{"formula": "CdZnAsBr", "sg": "Pmma", "xc": "DFT-HSE06", "calculated direct band gap [eV]": 1.99, "calculated band gap with SOC [eV]": 1.96}
{"formula": "Mg2Ge2As3P", "sg": "C2", "xc": "DFT-HSE06", "calculated direct band gap [eV]": 1.83, "calculated band gap with SOC [eV]": 1.78}
{"formula": "tetragonal ordered BeGe0.5Si0.5As2", "sg": "I-4", "xc": "DFT-HSE06", "calculated direct band gap [eV]": 1.72, "calculated band gap with SOC [eV]": 1.15}
{"formula": "HfMo2O8", "sg": "P-31c", "xc": "DFT-HSE06", "calculated direct band gap [eV]": 4.79}
{"formula": "orthorhombic LaNdTe3", "sg": "Pnma", "xc": "DFT-HSE06", "remark": "4f levels left out", "calculated direct band gap [eV]": 0.48}
{"formula": "MgGa2Se4", "sg": "R-3m", "experiment": "band gap 2.2 eV (290 K, optical absorption)", "xc": "DFT-HSE06", "calculated direct band gap [eV]": 1.15, "calculated band gap with SOC [eV]": 1.00}
{"formula": "monoclinic CaLa2PtO6", "sg": "P2_1/c", "xc": "DFT-HSE06", "calculated direct band gap [eV]": 4.12}
{"formula": "tetragonal K2ZnSnSe4", "sg": "I-42m", "xc": "DFT-HSE06", "calculated direct band gap [eV]": 2.81, "calculated band gap with SOC [eV]": 2.67, "D_calc [g/cm3]": 4.27, "formation energy with respect to competing phases [meV atom⁻¹]": 16}
{"formula": "orthorhombic Ca2InPN4", "sg": "Pmn2_1", "xc": "DFT-HSE06", "calculated direct band gap [eV]": 2.17, "calculated band gap with SOC [eV]": 2.18, "D_calc [g/cm3]": 4.11, "formation energy with respect to competing phases [meV atom⁻¹]": 165}
{"formula": "Hg5Ga2Se8", "sg": "I-4m2", "xc": "DFT-HSE06", "calculated direct band gap [eV]": 0.92}
{"formula": "rhombohedral NiSn(BO3)2", "sg": "R-3", "xc": "DFT-HSE06", "calculated direct band gap [eV]": 5.59, "D_calc [g/cm3]": 5.18, "formation energy with respect to competing phases [meV atom⁻¹]": -21}
{"formula": "ZnGa2GeN4", "sg": "I-42m", "experiment": "ZnGa2GeN4 (alloy, P63mc): band gap 3.02 eV", "xc": "HSE06+D3", "calculated direct band gap [eV]": 3.16, "calculated band gap with SOC [eV]": 3.16, "D_calc [g/cm3]": 6.24, "formation energy with respect to competing phases [meV atom⁻¹]": 9}
{"formula": "HfF4", "sg": "I4/mmm", "case": "no spin", "xc": "DFT-r2SCAN", "calculated direct band gap [eV]": 5.96}
{"formula": "Zn2SiO4-III", "sg": "Pnma", "experiment": "Zn2SiO4 (willemite, R-3): band gap 5.4 eV", "xc": "DFT-HSE06", "calculated direct band gap [eV]": 4.71}
{"formula": "orthorhombic Rb2Pd3S4", "sg": "Fddd", "xc": "DFT-HSE06", "calculated direct band gap [eV]": 2.41, "calculated band gap with SOC [eV]": 2.29}
{"formula": "MgB7", "sg": "Imma", "xc": "DFT-HSE06", "calculated direct band gap [eV]": 2.48}
{"formula": "Cs2CeO3", "sg": "Cmc21", "xc": "DFT-HSE06", "calculated direct band gap [eV]": 4.12, "D_calc [g/cm3]": 5.20, "formation energy with respect to competing phases [meV atom⁻¹]": -40}
{"formula": "InP", "experiment": "band gap 1.35 eV (cubic (-43m))", "xc": "r2SCAN+rVV10", "calculated direct band gap [eV]": 1.04}
{"formula": "ZrSnO4", "sg": "Cmmm", "xc": "DFT-HSE06", "calculated direct band gap [eV]": 3.89, "calculated band gap with SOC [eV]": 3.89}
{"formula": "BaIn2P2", "sg": "P63/mmc", "xc": "DFT-HSE06", "calculated direct band gap [eV]": 0.79, "calculated band gap with SOC [eV]": 0.79}
{"formula": "elpasolite Cs2NaTbCl6", "xc": "DFT-HSE06", "remark": "4f levels left out", "calculated direct band gap [eV]": 6.55}
{"formula": "tetragonal Mg2VO3", "sg": "I4/mmm", "xc": "DFT-HSE06", "calculated direct band gap [eV]": 3.71, "D_calc [g/cm3]": 4.28, "formation energy with respect to competing phases [meV atom⁻¹]": 12}
{"formula": "rhombohedral Bi2GeTe4", "sg": "R-3m", "experiment": "band gap 0.2 eV", "xc": "DFT-HSE06", "calculated direct band gap [eV]": 0.83}
{"formula": "schafarzikite-type NiSb2O4", "xc": "DFT-HSE06", "calculated direct band gap [eV]": 3.13}